DFT results

According to HISS+SOC, Nb2Au (P4/nmm, #129) has a calculated energy band gap of 0.00 eV.
At the r2SCAN+rVV10 level, the (010) surface of Y2ScIn3Se6 (C2/m) (18.0 Å film) shows a calculated energy band gap of 0.85 eV.
At the r2SCAN+rVV10 level, VS2H (R3m) shows a calculated energy band gap of 0.97 eV.
According to SOGGA, ScCu2Al(110) (Fm-3m, #225) (4.3 Å film) has a calculated energy band gap of 0.00 eV.
According to DFT-HSE06, the (100) surface of YBiV2O8 (I-4m2) (10.8 Å film) has a calculated energy band gap of 4.11 eV. As measured, bulk Bi0.5Y0.5VO4 (alloy, I41/amd) has a band gap of 2.7 eV (diffuse reflectance onset).
According to DFT-r2SCAN, BaCuGa2(001) (Cmcm, #63) (10.6 Å film) has a calculated energy band gap of 0.00 eV.
At the HISS level, ordered Zr2Ge0.5Si0.5(101) (P4/mcc, #124) (8.3 Å film) shows a calculated energy band gap of 0.00 eV.
According to HSE12, Sn5BiSe6(010) (C2/m, #12) (18.6 Å film) has a calculated energy band gap of 0.00 eV.
At the DFT-PBEsol level, In5N2PAs2(11-20) (R3m, #160) (3.9 Å film) shows a calculated energy band gap of 1.38 eV.
According to DFT-HSE06, Ti2N2O (Cmc21, #36) has a calculated energy band gap of 3.27 eV.
According to GAM, the (100) surface of LaPtAuAl2 (P4/nmm) (8.7 Å film) has a calculated energy band gap of 0.00 eV.
At the r2SCAN+rVV10 level, the (100) surface of NbNi2Al5 (I4/mmm) (5.9 Å film) shows a calculated energy band gap of 0.00 eV.
According to r2SCAN-L, Ca4FePtO8 (Cmmm) has a calculated energy band gap of 0.00 eV.
According to DFT-HSE06, the (001) surface of Mg4Sn3 (Immm) (11.3 Å film) has a calculated energy band gap of 0.00 eV.
At the DFT-HSE06 level, Pt2Pd4In (C2/m, #12) shows a calculated energy band gap of 0.00 eV.
At the HISS level, a nanosheet of AgBrCl (Cm, #8) (4 layers) shows a calculated energy band gap of 0.00 eV.